DFT results

| compound | symmetry | system | experimental value | theory | remark | result |
|---|---|---|---|---|---|---|
| HfZr2TaN4 | P3m1 | neutral N vacancy (next to 3 Hf and 3 Zr), 32-atom cell | - | r²SCAN+SOC | - | DOS within ~0.4 eV of EF 0.319 states/eV per atom |
| CsCl-type UAs | - | - | UAs (Fm-3m): volume 23.96 Å³/atom (diffraction) | MACE-MPA-0 (machine-learned potential) | - | mean atomic volume 21.3 Å3/atom |
| Sc8GeAs5 | I-4, tetragonal | point defect Nb_Sc (site 2 of 2), 1 in 16 | - | r²SCAN+SOC | doubtful: it includes the strain energy of another functional's geometry | substitutional energy 1.23 eV |
| WTi2VC4 | - | (11-20) film, about 8 Å thick | - | r2SCAN | - | work function 4.09 eV |
| KZrO3 | C2/m, monoclinic | - | - | MACE-MPA-0+D3(BJ) (machine-learned potential) | - | mean atomic volume 14.8 Å3/atom |
| Ti2N | P-3m1, trigonal | - | - | r²SCAN+D3(BJ)-ATM | - | DOS within ~0.4 eV of EF 0.746 states/eV per atom |
| Cr4NiGaS8 | F-43m, cubic | neutral point defect Ni_Cr, 28-atom cell, from the pure elements | - | r2SCAN | doubtful | E_f 1.16 eV |
| ordered Hf0.2Ti0.8C | C2/m, monoclinic | neutral point defect v_Ti (site 2 of 2), 30-atom cell | - | r²SCAN+SOC | - | DOS within ~0.4 eV of EF 0.259 states/eV per atom |
| Mn3Pt2Ni5 | Pmmm, orthorhombic | (110) surface, 4.2 Å film | - | PBEsol | - | net magnetization 1.45 Bohr magnetons per atom |
| In4GaAlN6 | P3, trigonal | neutral point defect v_In (site 1 of 2), 36-atom cell | - | HSE06 | - | calculated largest spacing between adjacent energy levels near the Fermi level 0.768 eV; calculated occupied-unoccupied gap 0.768 eV; net μ_spin per cell 3 μB; maximum spin magnetic moment on a single atom 0.684 μB |
| CuZn3Ga | Cmcm, orthorhombic | - | - | optPBE-vdW | - | DOS within ~0.2 eV of EF 0.212 states/eV per atom |
| Co2PtAl3 | - | (110) thin film, about 8 Å thick (on the ordered crystal's own axes) | - | HSE06 | - | DOS within ~0.2 eV of EF 0.318 states/eV per atom; spin polarization around the Fermi energy 1.57 %; maximum spin magnetic moment on a single atom 1.763 μB |
| SrTiNiAs2 | I-4m2 | - | - | PBEsol | - | mean atomic volume 19.5 Å3/atom |
| Ag2SiSTe2 | Cmc2_1, orthorhombic | - | - | LDA | - | calculated band-gap energy 0.48 eV |
| open-framework Si (Si24) | Cmcm, orthorhombic | point defect F_Si (site 2 of 3), 1 in 36 | - | r2SCAN | - | length of lattice vector a 3.813 Å; b 10.54 Å; lattice constant c 12.78 Å; ⟨dNN⟩ (dopant site, 4-fold coordination) 2.695 Å; volume change per atom -1.473 % |
| CaRh2Al2 | P4/mbm, tetragonal | - | - | vdW-DF3-opt1 | - | calculated band-gap energy 0.00 eV |
| CaMgSb | I4/mmm | (100) surface, 6.6 Å film | - | MS-PBEl | - | DOS within ~0.2 eV of EF 0.402 states/eV per atom |
| Cd3PbTa4O14 | R-3m, rhombohedral | - | - | LC-ωPBE | - | calculated band-gap energy 8.60 eV |
| Mn2Fe3Co2 | C2/m, monoclinic | - | - | PBEsol | - | DOS within ~0.2 eV of EF 1.315 states/eV per atom; spin polarization around the Fermi energy 0.13 %; Hill-averaged shear modulus GH 99.97 GPa; isotropic Young's modulus in the Voigt–Reuss–Hill (VRH) scheme 260.7 GPa; maximum spin magnetic moment on a single atom 2.494 μB; Poisson's ratio (Hill) 0.304 |
| Sr2Au6AgZn | C2/m, monoclinic | neutral point defect H_i, 30-atom cell, from the pure elements | - | HSE06 | doubtful: it includes the strain energy of another functional's geometry | E_f 0.36 eV |
| Ti4C3S | P63/mmc | N substituting for C (site 2 of 2), 5.56% N | - | PBEsol | - | DOS within ~0.4 eV of EF 0.302 states/eV per atom |
| HfCoSn | P-62c, hexagonal | neutral point defect Sn_Co (9-fold site), 36-atom cell, from the pure elements | - | r2SCAN | - | E_f 4.00 eV |
| Na2Fe2OSe2 | I4/mmm, tetragonal | (100) surface, 10.0 Å film | - | HSE06 | - | net magnetization 1.14 Bohr magnetons per atom |
| Na3N | Pm-3m, cubic | point defect P_N, 1 in 8 | - | PBEsol | - | DOS within ~0.4 eV of EF 0.574 states/eV per atom |